1. MnRuAs (P-62m), +3% biaxial strain in the (0001) plane, other dimensions held: DFT (PBEsol) net magnetic moment 1.35 μB/atom; vs measured: unstrained MnRuAs (P-62m): saturation moment per atom 1.32 μB (powder, saturation magnetization)
2. EuH₂ (Fm3̄m, cubic): DFT (r2SCAN) net magnetic moment 2.32 μB/atom